At the rev-vdW-DF2 level, BN (P-6m2) shows a bulk modulus K of 140 GPa. In experiments on BN (zincblende, F-43m), the bulk modulus is 401 GPa (ceramic).

According to SevenNet-0 (machine-learned potential), MgCdZn2O4 (P-42m) has a bulk modulus K of 116 GPa.

At the rev-vdW-DF2 level, MoSSe (P3m1) shows a bulk modulus K of 50 GPa.

At the PBE level, cadmium monosulfide (CdS) (P63mc) (cell parameters taken from CdSe) shows a bulk modulus K of 27 GPa. Experiment gives unstrained CdS (hexagonal, P63mc) a bulk modulus of 59 GPa (polycrystal, 293 K).

At the PBEsol level, GaAl3As3Sb (R3m) shows a bulk modulus K of 65 GPa.

At the SevenNet-l3i5 (machine-learned potential) level, bcc elemental tantalum shows a bulk modulus K of 197 GPa. Experiment gives it a bulk modulus of 196.3 GPa (bcc, polycrystal, 298 K).

According to PET-MAD-S 1.6 (machine-learned potential), Sn4S5Se2Te (Cm) has a bulk modulus K of 43 GPa.

According to SevenNet-0 (machine-learned potential), Pb2SnTiO6 (Amm2) has a bulk modulus K of 64 GPa.

According to PBE+D4, cadmium monoxide (CdO) (F-43m) has a bulk modulus K of 98 GPa. When CdO (monteponite, Fm-3m) is measured, the bulk modulus is 148 GPa (isothermal).

At the LDA level, zinc-blende mercury(II) telluride shows a bulk modulus K of 46 GPa. When HgTe (F-43m) is measured, the bulk modulus is 42.3 GPa.

At the PET-OMat-S (machine-learned potential) level, Ga2BAsSb2 (Imm2) shows a bulk modulus K of 60 GPa.

According to SevenNet-0 (machine-learned potential), Gd3CeO4 (Amm2) has a bulk modulus K of 99 GPa.

According to PBEsol, ZrSi5N8 (R-3m) has a bulk modulus K of 260 GPa.

According to MACE-MPA-0 (machine-learned potential), RbScSiO4 (P63) has a bulk modulus K of 38 GPa.

According to PBE, rutile-type silicon(IV) oxide has a bulk modulus K of 270 GPa. When it is measured, the bulk modulus is 316 GPa (stishovite).

At the PET-OMAD-S (machine-learned potential) level, Ag6GaSb (P-6m2) shows a bulk modulus K of 95 GPa.